Computed values

DFT-PBEsol gives the (100) surface of BaCo2Ge2 (I4/mmm) (4.0 Å film) (remark: doubtful) a spin polarisation in the vicinity of the Fermi level of -41.86 %.

DFT-r2SCAN predicts that CoAg<sub>3</sub>Al<sub>4</sub> (C222) has a 589 nm reflectivity of 67.64 %, a n at 589 nm of 2.828, a k (589 nm) of 4.505, a n at 193 nm of 0.884 and a k (193 nm) of 1.864.

DFT-r2SCAN predicts that neutral V<sub>Mg</sub> (12-fold site) in Mg<sub>6</sub>CuGa<sub>2</sub> (P-62m) (27-site supercell) has a density of states within about 0.4 eV of the Fermi energy of 0.348 states/eV per atom.

PET-OMAD-S (machine-learned potential) predicts that Mg9CdAu6 (P-31m) (far pair) has a pair association energy (negative favors association) of -0.002 eV.

HISS gives Ti<sub>3</sub>In (P4/mmm) a computed E<sub>gap</sub> of 0.0 eV.

DFT-HSE06 gives the (11-20) surface plane of ordered Cd<sub>0.2</sub>Zn<sub>0.8</sub>S<sub>0.4</sub>Se<sub>0.6</sub> (R3m) (film thickness 6.0 Å) a conduction band minimum below the vacuum level of 3.5 eV.

r2SCAN+D3(BJ)+SOC gives the (11-20) surface plane of Nb<sub>2</sub>CSi (P6<sub>3</sub>/mmc) (film thickness 4.8 Å) a density of states within about 0.2 eV of the Fermi energy of 0.354 states/eV per atom.

DFT-HSE06 gives Mn<sub>Mo</sub> in A15 Mo<sub>3</sub>Sn (substituted fraction x = 1/24) a density of states within about 0.4 eV of the Fermi energy of 0.448 states/eV per atom, a spin polarisation in the vicinity of the Fermi level of 1.11 % and a highest spin moment of any atom of 4.008 μ_B.

DFT-r2SCAN predicts that Ga<sub>Mn</sub> in CaMn<sub>2</sub>Bi<sub>2</sub> (P-3m1) (substituted fraction x = 1/12) has a total spin moment per cell of 5.939 μ_B and a highest spin moment of any atom of 4.504 μ_B.

PET-OMat-S (machine-learned potential) gives the (100) surface of BeCd2SeTe2 (I-4m2) (10.6 Å film) a specific surface energy of 0.2 J/m².

HISS predicts that a neutral Hg vacancy in BeHgGeSe4 (I-4) (35-atom cell) has a computed largest energy gap near the Fermi level of 1.485 eV, a computed HOMO-LUMO gap of 0.000 eV, a total spin moment per cell of 2 μ_B and a highest spin moment of any atom of 0.255 μ_B.

DFT-r2SCAN predicts that YNi<sub>2</sub>Zn<sub>4</sub> (I4/mmm) has a ΔE<sub>f</sub> of -0.3 eV/atom.

PET-OMAD-S (machine-learned potential) predicts that La<sub>3</sub>Pd<sub>6</sub>Zn<sub>2</sub>Al (P-3m1) has an atomic volume of 20 Å^3/atom.

DD-r2SCANH gives TiBrCl (Cm) a computed E<sub>gap</sub> of 1.2 eV.

r2SCAN+SOC predicts that the (110) surface plane of Zr<sub>4</sub>WZn<sub>3</sub> (P4/mmm) (film thickness 9.5 Å) has a density of states within about 0.2 eV of the Fermi energy of 0.858 states/eV per atom.

v2-sregTM gives W substituting for V in scheelite-type YVO4 (I41/a) (1 in 4) a total spin moment per cell of 1.001 μ_B and a highest spin moment of any atom of 0.411 μ_B.

r2SCAN+SOC gives the (110) surface of LaZnAl (C2/m) (15.8 Å film) a density of states within about 0.2 eV of the Fermi energy of 0.532 states/eV per atom.

WC predicts that neutral Fe<sub>Al</sub> in FeAlO<sub>4</sub> (I4<sub>1</sub>md) (36-site supercell) (remark: not the ground state) has a computed HOMO-LUMO gap of 0.000 eV.

MACE-MPA-0 (machine-learned potential) gives Si<sub>Al</sub> in Ru<sub>3</sub>Al<sub>2</sub>B<sub>2</sub> (Cmmm) (substituted fraction x = 1/10) a ΔE<sub>sub</sub> of 0.3 eV.

DFT-r2SCAN predicts that the (010) surface plane of V<sub>3</sub>B<sub>4</sub> (Immm) (film thickness 7.5 Å) has a density of states within about 0.2 eV of the Fermi energy of 0.627 states/eV per atom.

In the lab, MgTiO3 (R-3) shows a bulk modulus of 161 GPa (single crystal, high-pressure single-crystal X-ray diffraction). rigid-ion Morse (force field) gives geikielite (MgTiO3) (R-3) a bulk modulus B of 165 GPa.

DFT-r2SCAN gives the (10-10) surface plane of V<sub>4</sub>Au<sub>2</sub>CN (P-3m1) (film thickness 7.6 Å) a mean nearest-neighbour distance of 2.147 Å, a slab thickness between the outermost nuclei of 6.578 Å and a smallest interatomic separation of 1.883 Å.

DFT-r2SCAN gives Zn<sub>Pd</sub> in YPt<sub>5</sub>Pd<sub>2</sub> (Pbam) (substituted fraction x = 1/8) a lattice parameter along the a axis of 5.650 Å, a unit cell dimension b of 11.51 Å, a unit cell dimension c of 3.987 Å, a mean dopant-site bond length (CN = 12) of 2.839 Å and a ΔV<sub>atom</sub>/V<sub>atom</sub> of -0.041 %.

DFT-HSE06 gives Al<sub>5</sub>AsTe<sub>2</sub>Se<sub>2</sub> (Immm) (remark: doubtful: the cell and its end members may not have kept one structure) an energy relative to the composition-weighted average of Al<sub>5</sub>AsSe<sub>4</sub> and Al<sub>5</sub>AsTe<sub>4</sub> in their Immm forms of 14.27 meV atom⁻¹.